Calculated properties

alpha-moly disilicide (I4/mmm) | DFT-r2SCAN | volume: 13.4 Å³ per atom [expt.: volume 13.42 Å³/atom (diffraction)]
C2H8Cl5Hg2N (P21/c) | r2SCAN+rVV10 | bulk modulus: 14 GPa
MgNi$_{2}$Ga (P4/mmm) | DFT-r2SCAN | reflectance (450 nm): 38 % | reflectance (550 nm): 45 % | reflectance (633 nm): 49 % | reflectance (650 nm): 51 %
rubidium tetrathiophosphate (Pnma) | r2SCAN+rVV10 | bulk modulus: 21 GPa